DFT results

Crystal & Symmetry & System & lab value & Functional & Remark & Result \\
\hline
As3Sb & Pm, monoclinic & +0.8% strain applied along the [001] axis & - & PBEsol & - & mean transverse strain -0.044 % \\
α-PbO2 & Pbcn & -1% biaxial strain in the (100) plane & - & PBEsol & - & energy relative to the unstrained cell 1.112 meV/atom; mean in-plane stress, positive in tension -1.026 GPa \\
Mn3Al4Si2 & C2, monoclinic & - & - & PBE & - & formation energy -0.30 eV/atom \\
TiWCr2C2 & P4mm, tetragonal & +0.75% strain applied along the [110] axis & - & PET-MAD-S 1.6 (machine-learned potential) & - & energy relative to the unstrained cell 0.853 meV/atom; uniaxial stress, positive in tension 3.488 GPa \\
Cd7ZnS8 & P3m1 & +0.8% biaxial strain in the (11-20) plane & - & PBEsol & - & lattice constant a 4.086 Å; lattice constant c 26.89 Å; density 4.776 g/cm³; mean distance to the nearest neighbour 2.485 Å; shortest distance from S to its first shell of neighbours 2.331 Å; longest distance from S to its first shell of neighbours 2.532 Å \\
ordered Hf0.75Zr0.25O2 & Amm2, orthorhombic & +2% strain applied along the [001] axis & - & BLYP & - & energy relative to the unstrained cell 2.937 meV/atom; uniaxial stress, positive in tension 3.826 GPa \\
TiCoNiSi2 & I-4m2, tetragonal & - & - & PBE & - & formation energy -0.59 eV/atom \\
TaNiGeSi & Pm, monoclinic & - & - & PBEsol & - & density 9.851 g/cm³; mean distance to the nearest neighbour 2.427 Å; lattice constant a 6.021 Å; lattice constant b 2.930 Å; lattice constant c 6.507 Å; β of the conventional cell 91.52 ° \\
ZB InAs & - & biaxial ε∥ = +2%, (001) plane & - & PBE & - & lowest optical phonon at the zone centre (negative if imaginary) 195.4 cm⁻¹ \\
WMoS2Te2 & Cm, monoclinic & - & - & HSE06@PBE & - & calculated band gap 1.31 eV \\
Al4NPAs2 & P-42m & - & - & PBEsol & - & formation energy -0.53 eV/atom \\
Sr2HfSnO6 & P4/mmm, tetragonal & - & - & PBE & - & formation energy -2.80 eV/atom \\
Sb2Te3 & - & two-dimensional (2D) nanosheet, -1% in-plane biaxial strain & - & PBE+D4 & - & ionization energy 4.78 eV \\
δ2-MoN & - & - & MoN (hexagonal): density = 9.18 g/cm³ (theoretical density) & PBE & - & density 8.981 g/cm³; mean distance to the nearest neighbour 2.176 Å; lattice constant a 2.924 Å; lattice constant c 5.493 Å; mean distance from the Mo site to its 6 nearest neighbours 2.176 Å \\
Co3Cu & Pmmm & - & - & EAM (force field) & - & volume 11.3 Å³/atom \\
Na2O & Pn-3m & - & - & PET-OMAD-S (machine-learned potential) & without LO-TO splitting & highest zone-center phonon frequency 438 cm-1 \\
Ga2Ge4O11 & P-1 & - & - & LDA & - & mean electron effective mass 0.37 m_e \\
Hg2ZnTe3 & Imm2, orthorhombic & - & - & PBE & - & volume 34.2 Å³/atom \\
BaSr2Sn3O9 & P4/mmm, tetragonal & +1.6% strain applied along the [110] axis & - & r2SCAN & - & volume 13.8 Å³/atom \\
Ga2AlAs3 & P3m1, trigonal & -2.4% (10-10) biaxial strain, out-of-plane dimension fixed & - & PBE+D4 & - & calculated band gap 1.01 eV \\
SnWO5 & I4mm, tetragonal & - & - & r2SCAN & - & calculated band gap 2.60 eV \\
V2O3 & R-3m & - & V2O3 (R-3c): volume = 9.88 Å³/atom (diffraction) & PET-OMAD-S (machine-learned potential) & - & volume 18.0 Å³/atom \\
HgZn2SeTe2 & P3m1, trigonal & - & - & B3LYP & - & calculated band gap 0.82 eV \\
Al2PAs & R3m & - & - & r2SCAN & - & hole mass (harmonic mean over directions) 0.307 m_e \\